Computed values

AM05 gives Si3NbC2N2 (R3m) a calculated bandgap of 0.00 eV. DFT-HSE06 predicts that AgNi2AlTe4 (I-42m) has a calculated bandgap of 0.00 eV. AM05 predicts that willemite-type GeO₄Zn₂ (-3% uniaxial strain along [0001], other dimensions held) has a calculated bandgap of 2.29 eV. Experimentally, unstrained GeO4Zn2 (R-3) has a band gap of 4.68 eV. DFT-HSE06 predicts that MnRhCoGe (manganese rhodium cobalt germanide) (F-43m) (-2% uniaxial strain along [111]) has a calculated bandgap of 0.00 eV. DFT-HSE06 gives PtPd₅As (platinum palladium arsenide) (P4/mmm) (+1.5% biaxial strain in the (001) plane) a calculated bandgap of 0.00 eV. PBEsol0 predicts that CdZn5Se4Te2 (P31m) (-0.8% biaxial strain in the (0001) plane) has a calculated bandgap of 2.35 eV. HSE12 gives TiNiAl4 (I212121) a calculated bandgap of 0.00 eV. DFT-HSE06 gives cubic O₆Pb₂ScTa a calculated bandgap of 3.67 eV. HLE17 predicts that the Co-Ag compound Co₅Ag₃ (P3m1) (no spin) has a calculated bandgap of 0.00 eV. DFT-HSE06 gives Bi₃CuNa₂S₈Zr (C2/m) a calculated bandgap of 1.62 eV. DFT-HSE06 gives NaLi₃Nb₄O₁₂ (sodium lithium niobium oxide) (Im-3m) a calculated bandgap of 3.05 eV. DFT-HSE06 gives Cu₂HgS₂Se₂Sn (Fmm2) (+1.6% biaxial strain in the (001) plane) a calculated bandgap of 0.50 eV. DFT-r2SCAN gives Pb3AsClBr2 (P4/mmm) a calculated bandgap of 0.00 eV. DFT-PBEsol predicts that PbCd2STe2 (Imm2) has a calculated bandgap of 0.98 eV. GFN1-xTB (tight binding) gives Nb₂WReS₈ (niobium tungsten rhenium sulfide) (Pmm2) (Pmm2 order with 0% unlike pairs) a calculated bandgap of 0.00 eV. SG4 gives Pt2Ga2Sn (P-3m1) a calculated bandgap of 0.00 eV. DFT-HSE06 gives Sn3GeSi2 (I-4m2) a calculated bandgap of 0.85 eV. DFT-PBEsol predicts that wurtzite-derived BeN₂Si (-2.4% uniaxial strain along [010]) has a calculated bandgap of 4.73 eV. DFT-HSE06 gives tetragonal tungsten bronze K₂LaNb₅O₁₅ (P4/mbm) (-3.6% biaxial strain in the (001) plane, other dimensions held) a calculated bandgap of 3.38 eV. PBEsol+D3(BJ) gives Cd₂GaBiO₆ (cadmium gallium bismuth oxide) (R3) a calculated bandgap of 0.00 eV. WC predicts that Ag₃AsO₄ (P-43n) (-2% biaxial strain in the (001) plane) has a calculated bandgap of 0.00 eV. In the lab, unstrained Ag3AsO4 (P-43n) shows a band gap of 1.55 eV (powder, diffuse reflectance). DFT-PBEsol predicts that the Hf-Ta-Co-Zn compound HfTa₂Co₃Zn₆ (Cmm2) has a calculated bandgap of 0.00 eV. DFT-HSE06 gives Ba₂PrRuO₆ (barium praseodymium ruthenium oxide) (P4/mmm) (+4.5% uniaxial strain along [100]) a calculated bandgap of 0.00 eV. rev-vdW-DF2 gives CH₂P₄ (P1) a calculated bandgap of 0.79 eV. evGW@r2SCAN gives KTlCl₄ (potassium thallium chloride) (I4₁/a) (+4.5% biaxial strain in the (100) plane) a calculated bandgap of 6.08 eV. DFT-HSE06 gives AgScSe2 (P3m1) a calculated bandgap of 2.01 eV. vdW-DF3-opt1 gives Hf₃Co₂Ni₂Si₅ (hafnium cobalt nickel silicide) (Pmm2) (at 4 GPa) a calculated bandgap of 0.00 eV. evGW0@r2SCAN predicts that CO₂ (P4₂/mnm) (started as P42/mnm) has a calculated bandgap of 10.92 eV. DFT-HSE06 predicts that Ca2BiI (R-3m) (on the lattice of Sr2BiI) has a calculated bandgap of 1.67 eV. HSEsol gives Ba₂BrSb (R-3m) a calculated bandgap of 1.40 eV. DFT-HSE06 gives Ba₂LaTaO₆ (barium lanthanum tantalum oxide) (R-3) (-1.5% biaxial strain in the (11-20) plane) (remark: doubtful: the cells may differ in a second way, such as a distortion that only some of them made, so their differences needn't come from the stated change) a calculated bandgap of 5.11 eV. revPBE0 gives Ba₂HfO₄ (barium hafnium oxide) (I4/mmm) (at 15 GPa) a calculated bandgap of 5.60 eV.